Simulation summary

Crystal, Symmetry, System, measured, Theory, Remark, Result
Rb2KCu3Bi2, R-3m, -, -, HSE12, -, calculated smallest direct gap 2.001 eV; median energy of the optical transitions 3.659 eV
rhombohedral F2HLi, R-3m, "+4.5% biaxial strain in (11-20), no Poisson relaxation", -, GW (G0W0@PBEsol), -, calculated smallest direct gap 12.32 eV
cubic BaKSb, F-43m, -, -, CAM-B3LYP, -, calculated smallest direct gap 4.490 eV; shear modulus (Hill average) 11.41 GPa; Young's modulus (Hill average) 28.99 GPa; elastic constant C11 39.17 GPa; elastic constant C12 11.95 GPa; elastic constant C44 10.14 GPa
Hf3SiO8, I-42m, -, -, HSE06 hybrid DFT, -, calculated smallest direct gap 6.562 eV; hole mass (harmonic mean over directions) 2.131 m_e
monoclinic Mg3N4W, C2/m, -, -, HSE06 hybrid DFT, -, calculated smallest direct gap 3.725 eV
C2H7NS, Cc, -, -, GW (G0W0@HSE06), -, calculated smallest direct gap 6.519 eV
trigonal AsB4P3, P3m1, -, -, GW (G0W0@r2SCAN), -, calculated smallest direct gap 3.482 eV
Y3TaO7, Cmcm, -2% biaxial strain in the (010) plane, -, HSE06 hybrid DFT, -, calculated smallest direct gap 5.029 eV
CuHg2GaTe4, I-42m, -, -, r2SCAN meta-GGA, doubtful: the gap is so narrow that the bands may be crossed or inverted, calculated smallest direct gap 0.035 eV
orthorhombic CFN, Imm2, pressure: 3 GPa, -, rVV10, -, calculated smallest direct gap 5.399 eV
rhombohedral BeCd4S5, R3m, -, -, GW (G0W0@r2SCAN), -, calculated smallest direct gap 2.422 eV
trigonal Ba2PbTe3, P-3m1, +2% (0001) biaxial strain, -, HSE06 hybrid DFT, -, "calculated smallest direct gap 2.145 eV; energy relative to the unstrained cell 4.470 meV/atom; mean in-plane stress, positive in tension 0.899 GPa"
rhombohedral AsHSr, R3m, +0.75% (0001) biaxial strain, -, B1WC, -, calculated smallest direct gap 2.384 eV; median energy of the optical transitions 5.373 eV
CO2, P42/mnm, -, -, DD-r2SCANH, -, calculated smallest direct gap 12.33 eV
chalcopyrite CuGaS2, -, +0.75% uniaxial deformation along [100], "unstrained CuGaS2 (chalcopyrite, I-42d): band gap 2.43 eV", evGW@r2SCAN, -, calculated smallest direct gap 2.080 eV
triclinic C8H9NOS, P-1, pressure: 1.5 GPa, -, HSE06+D3(BJ), -, calculated smallest direct gap 4.468 eV; hole mass (harmonic mean over directions) 2.326 m_e
tetragonal ClLiO2, P4_2/ncm, -, -, RS-DDH, -, calculated smallest direct gap 6.123 eV
orthorhombic B2In2N3P, Imm2, same cell size and shape as In2B2N3As, -, AM05, doubtful: the gap is so narrow that the bands may be crossed or inverted, calculated smallest direct gap 0.072 eV
triclinic Cu4Pb4SSe4Te, P-1, "+2.4% biaxial strain in (100), no Poisson relaxation", -, r2SCAN meta-GGA, -, calculated smallest direct gap 0.380 eV
rhombohedral As2Ba3Be3H3P, R3, -, -, HSE06 hybrid DFT, -, calculated smallest direct gap 2.675 eV
MgPbZnSe3, P3m1, -, -, sX-LDA, -, calculated smallest direct gap 1.365 eV
tetragonal GeS2, P4_2/nmc, pressure: 1 GPa, -, rVV10, -, calculated smallest direct gap 0.915 eV
Pb2MgSeTe2, I4/mmm, on the lattice of Pb2CdSeTe2, -, DFT (PBEsol), -, calculated smallest direct gap 0.985 eV
cubic FeLiNbSn, F-43m, -, -, HSE06 hybrid DFT, -, calculated smallest direct gap 1.812 eV